Q: What does r2SCAN, of the electrons alone give for anatase-type SnO2 in I41/amd?
A: The linear birefringence is 0.031 and the refr. index is 1.937.
Measurements on SnO2 (P42/mnm) find a refractive index of 2 (at 589 nm). Measurements on SnO2 (cassiterite (rutile), P42/mnm) find a size of the birefringence of 0.097 (at 589 nm).

Q: What does r2SCAN give for CuP2 in P21/c?
A: The volumetric mass density is 4.35 g/cm3 and the energy of cohesion is 3.72 eV per atom.
In the lab, CuP2 (P21/c) shows a density of 4.2 g/cm³ (CuP2 type, 298 K).

Q: What does r2SCAN+rVV10 give for Cr2Se3 in C2/m?
A: The average volume per atom is 20.4 Å3/atom.
In experiments on Cr2Se3 (R-3), the volume is 19.49 Å³/atom (diffraction).

Q: What does r2SCAN give for NbRuB in P-62m?
A: The formation enthalpy is -0.58 eV per atom.

Q: What does r2SCAN give for SrRhSi in P4/nmm?
A: The ρ(300 K) for 8 nm × 8 nm wire from r2SCAN is 30.7 micro-ohm cm.

Task: estimate the PET-OMAD, Reuss's bound at 300 K (on a structure that the potential relaxed and DFT didn't) result for CaHgGe in P-62m.
Answer: K_R (300 K, MLIP) 55 GPa

Task: estimate the r2SCAN result for LiCuHgS2 in P3m1.
Answer: formation enthalpy -0.57 eV per atom

Task: estimate the HSE06 result for CsVTeO6 in C2.
Answer: magnetic moment per atom 0.00 μB per atom

Q: What does HSE06 give for Tl2CdSnSe4 in I-42m?
A: The calculated VBM–CBM gap is 1.23 eV.
In experiments on it, the band gap is 1.39 eV (optical).

Task: estimate the r2SCAN result for NaCaBi in Pnma.
Answer: calculated VBM–CBM gap 0.92 eV

Task: estimate the r2SCAN result for BiPaO4 in R-3m.
Answer: optical dielectric constant 6.19, minimum optical vibrational frequency 51 cm-1 and frequency of the highest optical mode at the Γ point (LO–TO splitting included) 592 cm-1

Task: estimate the r2SCAN result for La2NiPd5 in P4/mmm.
Answer: average volume per atom 18.1 Å3/atom

Task: estimate the r2SCAN result for ZnGeAsP in I212121.
Answer: formation enthalpy -0.25 eV per atom

Q: What does PBEsol, for the best-conducting or the mean polarisation give for Sc2Au in Pnma (wavelength: 633, thickness: 10) (remark: above a zero of ε1 at 0.63 eV that is too damped to count)?
A: The lowest plasmon energy ħω_p (highest-conductivity or averaged polarization) is 13.26 eV.

Q: What does r2SCAN give for LaOs4Sb12 in Im-3?
A: The volumetric mass density is 9.54 g/cm3, the ΔE vs. competing phases is -32 meV atom⁻¹, the energy of cohesion is 4.20 eV per atom and the electronic density of states at the Fermi level N(E_F) is 0.58 per eV per atom.

Q: What does a fit to the RPA's screening (on r2SCAN's bands) give for NaSbSe2 in Cc?
A: The range-separation parameter is 1.12 Å⁻¹.